Q: What does DFT-PBEsol give for intermetallic Zr<sub>2</sub>CrFe<sub>3</sub> [R-3m] (remark: not the ground state)?
A: The polycrystalline P-wave velocity is 5.819 km/s, the polycrystalline shear wave velocity is 2.769 km/s and the elastic Debye temperature θ<sub>D</sub> is 388.0 K.

Q: What does MACE-MPA-0 (machine-learned potential) give for intermetallic InLaCuGa<sub>2</sub> [I-4m2]?
A: The bulk modulus B<sub>0</sub> is 73 GPa.

Task: estimate the r²SCAN-L result for TaWNb<sub>2</sub>C<sub>4</sub> (tantalum tungsten niobium carbide) [Pmm2].
Answer: average DOS within approximately ±0.2 eV of the Fermi level 0.664 states/eV per atom

Task: estimate the DFT (LDA) result for CaSr<sub>3</sub>S<sub>4</sub> (calcium strontium sulfide) [P4/mmm].
Answer: ΔE<sub>f</sub> -2.32 eV atom⁻¹

Q: What does PBEsol0 give for ZnSc<sub>2</sub>ZrN<sub>4</sub> (zinc scandium zirconium nitride) [I-4] (remark: without LO-TO splitting)?
A: The highest-frequency Γ mode without LO–TO splitting is 715 cm-1.

Q: What does DFT (LDA) give for SrRu2P2 [I4/mmm]?
A: The mean atomic volume is 17.3 Å³/atom.

Q: What does DFT-PBEsol give for baddeleyite-type TaNO (remark: without LO-TO splitting)?
A: The highest-frequency Γ mode without LO–TO splitting is 827 cm-1.
As measured, it has a highest zone-centre phonon of 835 cm⁻¹ (powder, Raman at ambient conditions).

Task: estimate the hybrid DFT (HSE06) result for potassium bismuth sulfide (KBiS<sub>2</sub>) [P-3m1].
Answer: strong-absorption onset (α = 10 μm⁻¹) 2.989 eV, R at 589 nm 23.99 %, real part of the complex refractive index at 589 nm 2.920, optical constant k at λ = 589 nm 0.000, real part of the complex refractive index at 193 nm 0.647 and optical constant k at λ = 193 nm 2.089

Task: estimate the DFT-PBEsol result for intermetallic Mn<sub>2</sub>CoAl [F-43m] (remark: doubtful).
Answer: mean atomic volume 11.2 Å³/atom

Task: estimate the hybrid DFT (HSE06) result for intermetallic Mg<sub>4</sub>CuGa [I422] (+1.5% (100) biaxial strain).
Answer: mean atomic volume 19.5 Å³/atom

Task: estimate the HSEsol result for Zn3Al [I4/mmm].
Answer: lowest q = 0 optical phonon frequency ν<sub>opt</sub> (minus sign if imaginary) 115.5 cm-1

Task: estimate the DFT (r2SCAN) result for MgLaNi<sub>2</sub>P<sub>2</sub> (magnesium lanthanum nickel phosphide) [P-3m1].
Answer: unit-cell parameter a 3.973 Å, c-axis lattice parameter 7.026 Å, ρ 5.921 g cm⁻³, avg. NN distance r<sub>NN</sub> 2.482 Å, minimum distance from La to its nearest neighbors 3.049 Å and d<sub>max</sub> from La to its first coordination shell 3.513 Å

Q: What does DFT-PBEsol give for intermetallic Ir<sub>3</sub>Au [R-3m]?
A: The calculated electronic band gap is 0.00 eV.

Q: What does DFT (r2SCAN) give for Y3Cu2 [Cmmm]?
A: The mean atomic volume is 24.2 Å³/atom.

Task: estimate the rMGGAC result for Ge<sub>2</sub>C [I-4m2].
Answer: calculated minimum vertical band gap 0.347 eV

Task: estimate the DFT-PBEsol result for SrCaNBr [R-3m].
Answer: elastic stiffness constant C<sub>33</sub> 99.84 GPa, elastic stiffness constant C<sub>44</sub> 30.25 GPa, Hill-averaged Poisson ratio 0.247, polycrystalline P-wave velocity 4.848 km/s, polycrystalline shear wave velocity 2.809 km/s and elastic Debye temperature θ<sub>D</sub> 332.7 K

Q: What does hybrid DFT (HSE06) give for LuAs2P [Pm] (remark: doubtful: it includes the strain energy of another functional's geometry)?
A: The ΔE<sub>f</sub> is -0.78 eV atom⁻¹.

Q: What does hybrid DFT (HSE06) give for cubic boron arsenide [F-43m] (+1% [001] uniaxial strain)?
A: The calculated minimum vertical band gap is 4.051 eV.
Experiment gives unstrained BAs (F-43m) a smallest direct gap of 4.12 eV (298 K, ellipsometry).

Task: estimate the DFT-PBEsol result for GeBiO2I [I4mm].
Answer: real part of the complex refractive index at 193 nm 1.741, optical constant k at λ = 193 nm 1.966 and isotropically averaged refractive index n(λ → ∞) 2.856

Task: estimate the HISS result for Sr2Mn2OTe2F2 [I4/mmm] (remark: without LO-TO splitting).
Answer: highest-frequency Γ mode without LO–TO splitting 377 cm-1

Task: estimate the DFT-PBEsol result for Cd<sub>2</sub>Hg<sub>2</sub>ZnSe<sub>5</sub> (cadmium mercury zinc selenide) [Imm2].
Answer: lowest q = 0 optical phonon frequency ν<sub>opt</sub> (minus sign if imaginary) 19.37 cm-1, mean κ<sub>lat</sub> (T = 300 K) 1.263 W/mK and κ<sub>l</sub>,avg (300 K, no isotope scattering) 1.272 W/mK

Task: estimate the DFT (r2SCAN) result for LiAgInCl<sub>3</sub> (lithium silver indium chloride) [Imm2].
Answer: ρ 3.858 g cm⁻³, avg. NN distance r<sub>NN</sub> 2.598 Å, mean Li–neighbor distance (5 nearest neighbors) 2.519 Å and mean Ag–neighbor distance (5 nearest neighbors) 2.683 Å

Q: What does DFT (r2SCAN) give for Sn2CuIn [P4/mmm] (on the lattice of Ag2CuIn)?
A: The calculated electronic band gap is 0.00 eV.

Task: estimate the DFT-PBEsol result for intermetallic TiIn<sub>6</sub> [Fm-3m] (cell parameters taken from ZrIn<sub>6</sub>) (remark: doubtful).
Answer: maximum spin magnetic moment on a single atom 0.000 Bohr magnetons